DFT results

PET-OMat-S (machine-learned potential) gives RuCuAl (space group F-43m) (remark: without LO-TO splitting) a highest Γ-point phonon frequency of 253 cm-1.

r²SCAN predicts that PbIn2ZrO6 (space group R32) has a formation enthalpy of -2.04 eV per atom.

GGA-PBE predicts that C15 CaPt2 (external pressure of 1.5 GPa) has a cell parameter a of 7.689 Å, a density ρ of 12.57 g/cc, an average nearest-neighbor distance ⟨dNN⟩ of 2.875 Å and a mean bond length between the Pt site and its 6 nearest neighbours of 2.719 Å. In experiments on CaPt2 (Fd-3m) at ambient pressure, a = 7.629 Å (powder).

LDA gives Ga2InAl2N5 (space group R3m) (-1% biaxial strain in the (0001) plane) a lattice strain Δd/d0 of the (0001) planes of 0.350 %.

GGA-PBE predicts that Bi2PbSnO6 (space group Pmm2) has a calculated band gap of 0.75 eV.

optB86b-vdW predicts that Nb2Mo3 (space group C2/m) (+2% strain applied along the [100] axis) has a DOS near EF (about ±0.2 eV) of 0.573 states/eV per atom.

GGA-PBEsol gives Cd3Zn3Ga2 (space group Amm2) a volume of 18.0 Å³/atom.

GGA-PBEsol predicts that La2ScAlO6 (space group I4/m) (-2% strain applied along the [100] axis) has an electron band mass of 0.66 m0.

HSE06@PBE predicts that Al4PSb3 (space group P-4m2) (+4.5% [001]/[110] shear strain) has a calculated band gap of 1.27 eV.

MACE-MPA-0 (machine-learned potential) predicts that PtZnAl (space group F-43m) has a formation enthalpy of -0.63 eV per atom.

LDA gives ZnSiN2 (space group P-6m2) a lowest zone-centre optic mode frequency (negative when imaginary) of -219.6 cm-1.

GGA-PBEsol gives MgHfTiO5 (space group Amm2) (uniaxial [001] strain of -3.6%, laterally clamped) a calculated band gap of 3.16 eV.

HSE06@PBE gives YAP (YAlO3) a calculated min. direct gap of 7.604 eV.

GW (G0W0@PBE) gives Ti2CO2 (space group I-4m2) a calculated band gap of 1.76 eV.

GGA-PBE predicts that TiAu2 (space group I4/mmm) has a DOS near EF (about ±0.2 eV) of 0.569 states/eV per atom, a mean Fermi velocity ⟨vF⟩ of 2.193 10⁵ m/s, a spin polarization near EF of 37.73 % and a maximum local spin moment of 0.221 Bohr magnetons.

r²SCAN predicts that SrAg2 (space group Imma) ((001) biaxial strain, ε = +3%) has a DOS near EF (about ±0.2 eV) of 0.376 states/eV per atom.